Computed values

| Formula | Symmetry | Functional | Direction-averaged CLTE (PBEsol, full QHA, T = 300 K) [ppm/°C] | Magnitude ratio of negative to positive mode contributions to the CTE at room temperature (PBEsol) [%] | lab value |
|---|---|---|---|---|---|
| CuS | F-43m | GGA-PBEsol | 5.6 | 42 | CuS (hexagonal covellite, P63/mmc): linear thermal expansion coefficient = 15 10⁻⁶/K (along c, 300 to 700 K, powder X-ray diffraction) |